{"formula": "Cu3SbS4", "sg": "P-43m", "xc": "PET-MAD-S 1.6 (machine-learned potential)", "V/N [Å3/atom]": 21.0, "experiment": "Cu3SbS4 (I-42m): volume 19.55 Å³/atom (diffraction)"}
{"formula": "tetragonal Sr₂Au₃AlPb₄", "sg": "P4̄m2", "xc": "SevenNet-l3i5 (machine-learned potential)", "V/N [Å3/atom]": 28.5}
{"formula": "orthorhombic Bi₂SbS₄", "sg": "Imma", "case": "+1% uniaxial deformation along [100]", "xc": "hybrid DFT (HSE06)", "V/N [Å3/atom]": 26.4}
{"formula": "rhombohedral NiGaSi₂O₆", "sg": "R3", "case": "R3-type order, 50% pairs of dissimilar atoms", "xc": "DFT (r2SCAN)", "V/N [Å3/atom]": 10.2}